Computed values

[PET-OMat-S (machine-learned potential)] NiRu2Sc3 (No. 65): compression modulus = 128 GPa
[GGA-PBEsol] Se5SnZn4 (No. 44), (001) biaxial strain, ε = +1% (remark: without LO-TO splitting): highest phonon wavenumber at q = 0 (without LO–TO splitting) = 223 cm⁻¹
[r²SCAN] ordered Mg0.125Zn0.875S0.625Se0.375 (No. 156): ΔE_f = -0.99 eV atom⁻¹
[HSE] AsMn2NSr (No. 63) (remark: doubtful: it relaxed to a cell whose proportions differ from the given one's by over 8%): magnetic moment = 0.00 μB per atom
[r2SCAN+SOC] N3Ta2V (No. 190): atomic volume = 10.7 Å³ per atom
[evGW@r2SCAN] AgHg2ScSe4 (No. 121), keeping the AgHg2AlSe4 lattice: computed bandgap = 1.73 eV
[MACE-MPA-0 (machine-learned potential)] strontium triarsenide (No. 12): atomic volume = 26.3 Å³ per atom
[r²SCAN] CdHfSc4 (No. 123): near-Fermi-level density of states (DOS, window half-width ≈ 0.2 eV) = 1.391 states/eV per atom, intraband plasma frequency ω_p (isotropic average) = 3.117 eV, free-carrier plasma energy in the ab plane = 3.571 eV, Drude plasma energy ħω_p along the c axis = 1.909 eV, ρ × λ (directional average) = 13.27 10⁻¹⁶ Ω m², in-plane ρ_0 × λ (⊥ c) = 10.26 10⁻¹⁶ Ω m²
[HSE] AlMgPt6 (No. 225): speed of sound (longitudinal, polycrystalline) = 4.553 km/s, v_t (polycrystal) = 2.351 km/s, Debye temperature from elastic constants = 319.2 K
[SevenNet-l3i5 (machine-learned potential)] pyrite-type lead dioxide: relative total energy (Pnnm phase taken as zero) = 34.58 meV/atom
[r²SCAN] TiZr4 (R-3m): near-Fermi-level density of states (DOS, window half-width ≈ 0.2 eV) = 1.905 states/eV per atom
[rev-vdW-DF2] AlSe (R-3m): atomic volume = 25.3 Å³ per atom
[r²SCAN] In2MgSr (No. 225): atomic volume = 27.6 Å³ per atom
[GGA-PBEsol] Ga5In2P7 (No. 160) (remark: without LO-TO splitting): highest phonon wavenumber at q = 0 (without LO–TO splitting) = 380 cm⁻¹
[r²SCAN] NiSc2Zn3 (No. 166): atomic volume = 15.7 Å³ per atom
[BEEF-vdW] CdI2-type silicon disulfide, uniaxial strain ε = +1% along [11-20] (remark: without LO-TO splitting): highest phonon wavenumber at q = 0 (without LO–TO splitting) = 559 cm⁻¹; vs measured: unstrained SiS2 (bulk chain structure of edge-sharing tetrahedra, Ibam): highest zone-centre phonon 630 cm⁻¹ (Raman)
[WC] CuNbRu2Ta2 (No. 99) (remark: doubtful: it includes the strain energy of another functional's geometry): ΔE_f = -0.12 eV atom⁻¹
[PET-OMat-S (machine-learned potential)] In2ZnZr3 (No. 123): compression modulus = 93 GPa
[HSE] antifluorite lithium polonide: computed bandgap = 2.70 eV
[BEEF-vdW] BaCu2Te2 (No. 164): electron effective mass = 0.18 m_e
[HSE] Ru3V2Zn (No. 123), uniaxial strain ε = -0.8% along [001]: ΔE vs. the undeformed cell = 0.809 meV/atom, stress along the uniaxial loading direction (positive for tension) = -2.326 GPa
[MS2] RbNaS (P-6m2): hole effective mass (harmonic mean over directions) = 1.003 m_e
[GGA-PBEsol] Ba2InO6Ru (No. 225), (111) biaxial strain, ε = +1% (remark: not the ground state; without LO-TO splitting): highest phonon wavenumber at q = 0 (without LO–TO splitting) = 746 cm⁻¹
[MACE-MPA-0 (machine-learned potential)] W2RuPt (Pmmm): polycrystalline shear modulus in the Voigt-Reuss-Hill approximation = 152.5 GPa, modulus of elasticity (Hill average) = 392.4 GPa, Poisson's ratio (Voigt–Reuss–Hill average) = 0.286, speed of sound (longitudinal, polycrystalline) = 5.327 km/s, v_t (polycrystal) = 2.915 km/s, Debye temperature from elastic constants = 389.4 K